Calculated properties

| formula | symmetry | case | theory | calculated Eg (direct) [eV] | expt. |
|---|---|---|---|---|---|
| ordered Hf0.25Zr0.5Ti0.25O2 | P2/m, No. 10 | ε_biax = +1% in the (001) plane | PBE0 | 4.777 | - |
| InP | - | ε_biax = +2.4% in the (001) plane | GW (G₀W₀@LDA) | 0.961 | unstrained InP (sphalerite, F-43m): band gap 1.35 eV (at Γ) |
| ordered BaSnSe1.5S0.5 | I4/mmm, No. 139 | P = 1 GPa | LAK | 0.663 | - |
| LuScSi2O7 | C2 | - | HSE06 | 6.605 | - |
| Sb2S3 | Pnma, No. 62 | +1.5% [010] uniaxial strain | optB86b-vdW | 1.180 | unstrained Sb2S3 (Pnma): smallest direct gap 1.72 eV (single crystal, optical absorption) |
| 8H-ZnS | P63mc | +2.4% biaxial strain in the (0001) plane | PBE | 1.908 | unstrained ZnS (8H, P63mc): band gap 3.83 eV |
| In4Te5O | Cm | - | HSE06@PBE | 1.334 | - |
| BiTaO4 | Cmmm, No. 65 | - | PBE | 1.807 | BiTaO4 (P-1): band gap 3.06 eV (powder, UV-vis diffuse reflectance) |
| In2GaP3 | Imm2 | - | HSE06 | 1.527 | - |
| PtO2 | P6_3mc, No. 186 | -1% [1-100] uniaxial strain | PBE+D3(BJ) | 1.901 | - |
| CSi9 | Cm, No. 8 | under uniaxial strain of -3.6% in the [001] direction, other dimensions fixed | GFN1-xTB (tight binding) | 0.302 | - |
| BiScO3 | Pm-3m, No. 221 | - | SCAN | 1.241 | - |